Calculated properties

r2SCAN predicts that SrLa8Zr7N16 (P1) has a volume of 15.1 Å³/atom.

HSE06 gives TiSi2O6 (No. 96) a theoretical least direct gap of 6.30 eV, a density of 2.39 g/cm³ and an energy above competing phases of 37 meV/atom.

HSE06 predicts that MgBeS2 (No. 122) has a theoretical band gap of 4.18 eV.

r2SCAN predicts that Cs2InGaF6 (No. 225) has a shear modulus of 15 GPa and a Young's modulus of 40 GPa.

r²SCAN+rVV10 gives a Ti2Ru4SnSi(110) slab (No. 141) a work function of 4.48 eV.

r2SCAN gives KTl3MnV2TeO12 (No. 1) a density of 5.80 g/cm³, an energy above competing phases of 27 meV/atom and a cohesive energy of 4.62 eV/atom.

r2SCAN gives AlNbTe (P4/nmm) a density of 6.85 g/cm³, an energy above competing phases of 188 meV/atom, a cohesive energy of 4.45 eV/atom and a states at Fermi level of 0.37 per eV per atom.

r²SCAN+rVV10 gives Ba2AuO3 (Cmcm) a formation energy of -2.15 eV/atom.

r²SCAN+rVV10 gives the (-111) surface of Ba7Bi2Te4 (P1) a surface energy of 0.53 J/m2.

r²SCAN, against HSE06's band edges predicts that interstitial H in MgZn3Se4 (I-42m) has a defect's donor level, below the conduction-band bottom of 0.98 eV, a defect's deepest level, from the nearer band edge of 0.98 eV, a defect's acceptor level, above the valence-band top of 1.70 eV and a formation energy of interstitial H⁺ at the valence-band top of 0.61 eV.

r²SCAN, against HSE06's band edges predicts that Cr on Sc's site in AuScO2 (R-3m) has a defect's acceptor level, above the valence-band top of 2.84 eV and a defect's deepest level, from the nearer band edge of 0.12 eV.

r2SCAN predicts that Co2B (No. 180) has a shear modulus of 102 GPa and a Young's modulus of 273 GPa.

r²SCAN+rVV10 predicts that Cs2NaGdH4F2 (Imm2) has a bulk modulus of 24 GPa.

r2SCAN gives Nd2Ru2Al2B (No. 139) a volume of 19.6 Å³/atom.

r²SCAN+rVV10, with faces that a learned potential relaxed and DFT didn't predicts that Ag2Cd3Al (No. 194) (face: (0 0 1)) has a formation energy of a 5 nm particle, from slabs that a learned potential relaxed and DFT didn't of 0.108 eV per atom.

r2SCAN gives a Sr2SnO4(100) slab (No. 64) a surface energy of 1.06 J/m2.

PBEsol predicts that the (11-20) surface of Zr3Mo2Ga3B (P63/mcm) has a work function of 4.19 eV.

r2SCAN gives GaAl3O6 (No. 146) a theoretical least direct gap of 5.82 eV. In the lab, GaAl3O6 (alloy, R-3c) shows a band gap of 7.88 eV (film, XPS energy-loss onset).

r²SCAN+rVV10 gives Nb3O7F (Cmmm) a formation energy of -2.99 eV/atom.

r2SCAN gives a Sc2Ti3B2C4(11-22) slab (No. 194) a surface energy of 2.49 J/m2.

r²SCAN+rVV10 predicts that a CaSiTe3(0001) slab (No. 148) has a work function of 6.24 eV.

r2SCAN gives K2PaTaO6 (No. 225) a density of 6.69 g/cm³, an energy above competing phases of 6 meV/atom and a cohesive energy of 6.45 eV/atom.

HSE06 predicts that NaInSeS (No. 160) has a theoretical band gap of 2.09 eV.

HSE06 gives Sc3B5O12 (No. 53) a theoretical least direct gap of 6.10 eV.

r²SCAN+rVV10 predicts that K2CuAl13Te20 (No. 1) has a density of 4.38 g/cm³ and a cohesive energy of 3.50 eV/atom.

RPBE predicts that the (0001) surface of Pd3Au (P63/mmc) has an adsorption energy of O by RPBE of 1.42 eV, an adsorption energy of OH by RPBE of 0.98 eV and an adsorption energy of O less that of OH by RPBE of 0.44 eV.

r²SCAN+rVV10 gives Li3CdAsSe (R-3m) a formation energy of -0.97 eV/atom.

HSE06 gives MgZn3O4 (No. 31) (carriers: holes) a hole mass in HSE06, in the lightest direction of 2.09 mₑ, a hole mass in HSE06, in the heaviest direction of 2.88 mₑ, an assured density-of-states mass of the holes in HSE06 of 3.55 mₑ, a complexity factor of the holes in HSE06 of 1.7, an assured complexity factor of the holes in HSE06 of 1.7 and a least vertical distance from the holes' band to the next, near its edge, in HSE06 of 0.01 eV.

r2SCAN predicts that YScSeS2 (No. 62) has a formation energy of -2.21 eV/atom.

G0W0@r²SCAN gives ilmenite NaSbO3 (R-3) (start: r²SCAN) a least direct gap by G0W0 from r2SCAN of 5.46 eV and an excess of the least direct gap over the band gap by G0W0 from r2SCAN of 0.17 eV. Experimentally, it has a band gap of 3.6 eV (ilmenite).

r²SCAN+rVV10 gives Na4(BH4)3Br (No. 111) a formation energy of -0.53 eV/atom.

r2SCAN gives Ba3SrTh4O12 (R3c) a shear modulus of 49 GPa and a Young's modulus of 128 GPa.